Within r²SCAN, orthorhombic Mn<sub>2</sub>Ag<sub>2</sub>Si<sub>2</sub>O<sub>7</sub> (space group Ama2) is found to have a net moment of 0.00 μB/atom.
rhombohedral MnK<sub>2</sub>Si<sub>3</sub>O<sub>9</sub> (space group R3) was studied in PBE+U, where its net moment equals 0.20 μB/atom.
orthorhombic Co<sub>4</sub>Mn<sub>3</sub>Ge<sub>4</sub> (space group Immm) was studied in GGA-PBE, where its net moment equals 1.06 μB/atom.
Within GGA-PBEsol, InGaCuO4 (space group R3m) is found to have a net moment of 0.14 μB/atom.
Sr₂RuPbO₆ (space group I4/m, tetragonal) (with the lattice vectors of Sr₂RuSnO₆) was studied in LDA, where its net moment equals 0.20 μB/atom.
Within GGA-PBE, Co2RuSi (space group Fm-3m) (on the lattice of Co2MnSi) is found to have a net moment of 0.83 μB/atom.
trigonal Mn<sub>2</sub>PCl (space group P3m1) was studied in HSE03, where its net moment equals 0.00 μB/atom.
Within GGA-PBEsol, Mg4VN4 (space group P-43m) (+2.4% biaxial strain in the (001) plane, other dimensions held) is found to have a net moment of 0.11 μB/atom.
Within LAK, orthorhombic InMo<sub>2</sub>Zr<sub>2</sub>Te<sub>8</sub> (space group Imm2) (+1% biaxial strain parallel to (001)) is found to have a net moment of 0.08 μB/atom.
monoclinic Al<sub>3</sub>CuNiCo (space group Pm) ((010) in-plane biaxial strain of -2.25%, no out-of-plane cell relaxation) was studied in GGA-PBE, where its net moment equals 0.09 μB/atom.
Within GGA-PBEsol, cubic MnCd<sub>3</sub>O<sub>4</sub> (space group Pm-3m) (uniaxial strain ∥ [001]: -4.5%, transverse dimensions constant) is found to have a net moment of 0.00 μB/atom.
cubic BiCrSrBaSe<sub>6</sub> (space group F-43m) was studied in LDA+U, where its net moment equals 0.30 μB/atom.
Within PBE+U, orthorhombic VGaSe<sub>4</sub> (space group Cmmm) is found to have a net moment of 0.14 μB/atom.
Within LDA, cubic Ni<sub>2</sub>CdO<sub>4</sub> (space group Fd-3m) is found to have a net moment of 0.26 μB/atom.
Within GGA-PBEsol, hexagonal Ni<sub>2</sub>NBr (space group P-6m2) is found to have a net moment of 0.01 μB/atom.
Within SCAN, tetragonal AlZnFeCr (space group P4mm) is found to have a net moment of 1.32 μB/atom.
A sheet of CrSBr (+1.2% uniaxial strain in its plane, at right angles to a shortest lattice vector) was studied in MS2, where its net moment equals 1.00 μB/atom.
When Fe0.25Co0.25Ni0.25Pt0.25 (alloy, Fm-3m) is measured, the saturation moment per atom is 1.456 μB (50 K, isothermal magnetization curve). Within GGA-PBEsol, orthorhombic NiPtCoFe (space group Pmmm) is found to have a net moment of 1.39 μB/atom.
Within GGA-PBEsol, Fe5CoNi2B8 (space group Pm) (-1% uniaxial strain along [100]) is found to have a net moment of 0.21 μB/atom.
Within revPBE, orthorhombic AgNi (space group Cmmm) is found to have a net moment of 0.13 μB/atom.
Within GGA-PBEsol, tetragonal NbVBa<sub>2</sub>O<sub>6</sub> (space group P4/mmm) (uniaxial strain ∥ [001]: +1.5%, transverse dimensions constant) is found to have a net moment of 0.16 μB/atom.
Within GGA-PBE, β-V<sub>2</sub>Mn<sub>2</sub>O<sub>7</sub> (space group C2/m) (+1.2% [010] uniaxial strain) is found to have a net moment of 0.91 μB/atom.
In the lab, MnSb (P63/mmc) at ambient pressure shows a net moment of 1.8 μB/atom. hexagonal MnSb (space group P6<sub>3</sub>/mmc) (at 7.5 gigapascals) was studied in PW91, where its net moment equals 1.01 μB/atom.
Within GGA-PBE, beta-TiCl<sub>3</sub> is found to have a net moment of 0.04 μB/atom.